{"compound": "WMo2O8", "space_group": "P-3m1", "system": "-1.5% biaxial strain in the (0001) plane", "method": "rVV10", "density of states within about 0.4 eV of the Fermi level [states/eV per atom]": 0.280, "energy relative to the unstrained cell [meV/atom]": 2.974, "mean in-plane stress, positive in tension [GPa]": -2.035}
{"compound": "L12 CoNi3", "method": "r²SCAN", "density of states within about 0.4 eV of the Fermi level [states/eV per atom]": 1.009, "spin polarisation near the Fermi level [%]": -74.74, "largest spin moment on one atom [μB]": 1.946, "experiment": "CoNi3 (alloy, Fm-3m): ordered moment 1.9 μB (for Co, neutron diffuse scattering)"}
{"compound": "Ag2PbSeTe2", "space_group": "Cmc21", "system": "on the lattice of Ag2SnSeTe2", "method": "BEEF-vdW", "density of states within about 0.4 eV of the Fermi level [states/eV per atom]": 0.518}
{"compound": "Ta2TiCo9", "space_group": "P-3m1", "system": "+3% biaxial strain in the (0001) plane, other dimensions held", "method": "r2SCAN+SOC", "density of states within about 0.4 eV of the Fermi level [states/eV per atom]": 0.999, "energy relative to the unstrained cell [meV/atom]": 37.49, "mean in-plane stress, positive in tension [GPa]": 16.39}